Simulation summary

Task: estimate the DFT (LDA) result for a (001) film of Fe5Ni6Ge (about 10 Å thick (on the ordered crystal's own axes), with Co for the outermost Fe).
Answer: work function 4.74 eV

Q: What does DFT-r2SCAN give for a neutral arsenic-site vacancy (site 2 of 3) in Y<sub>6</sub>PAs<sub>5</sub> (C2/m, no. 12) (36 atoms per supercell)?
A: The density of states within about 0.4 eV of the Fermi level is 0.179 states/eV per atom.

Q: What does DFT-PBEsol give for Heusler GaCo<sub>2</sub>Ta?
A: The volume is 12.7 Å³ per atom.
In the lab, GaCo2Ta (Fm-3m) shows a volume of 12.99 Å³/atom (diffraction).

Q: What does DFT (LDA) give for Na substituting for Sr (3-fold site) in Sr7H12Cl2 (P-6) (1 in 14) (remark: doubtful)?
A: The net spin moment of the cell is 0.475 μB and the largest spin moment on one atom is 0.017 μB.

Q: What does r2SCAN0 give for neutral interstitial nitrogen in Ti<sub>2</sub>HfMg<sub>3</sub>N<sub>6</sub> (C2/m, no. 12) (48 atoms per supercell)?
A: The theoretical widest gap near the Fermi level is 2.109 eV, the theoretical gap between filled and empty levels is 2.109 eV, the net spin moment of the cell is 1 μB and the largest spin moment on one atom is 0.284 μB.

Task: estimate the DFT-r2SCAN result for zirconium at the copper position (site 1 of 2) in enargite-type Cu<sub>3</sub>PSe<sub>4</sub> (sublattice concentration 1/12).
Answer: theoretical widest gap near the Fermi level 0.256 eV and theoretical gap between filled and empty levels 0.000 eV
As measured, undoped Cu3PSe4 (Pmn21) has a band gap of 1.35 eV (optical band gap).

Q: What does DFT (LDA) give for Zr3CoGe2 (Pnma)?
A: The density of states within about 0.4 eV of the Fermi level is 0.743 states/eV per atom.

Task: estimate the SCAN+rVV10 result for ZnPVO<sub>5</sub> (C2/c, no. 15) (remark: doubtful).
Answer: theoretical widest gap near the Fermi level 1.597 eV

Q: What does PBEsol+DMFT give for the (010) face of NiPt<sub>5</sub> (Cmmm, no. 65) (17.4 Å slab)?
A: The largest lasting moment of a d shell in the paramagnet is 0.512 μB, the largest instantaneous moment of a d shell is 1.065 μB and the mass enhancement of the quasiparticles is 1.392.

Task: estimate the TM result for the (101) surface of Mg2TiAu3 (P4/mmm) (6.0 Å film).
Answer: work function 3.87 eV

Task: estimate the B3LYP result for Ca<sub>2</sub>BaP<sub>2</sub> (P-3m1, no. 164).
Answer: theoretical band gap 2.71 eV

Q: What does DFT (LDA) give for antimony at the selenium position in Co<sub>3</sub>Se<sub>4</sub> (I4<sub>1</sub>/amd, no. 141) (sublattice concentration 1/16) (remark: doubtful: it includes the strain energy of another functional's geometry)?
A: The substitution energy is 0.81 eV.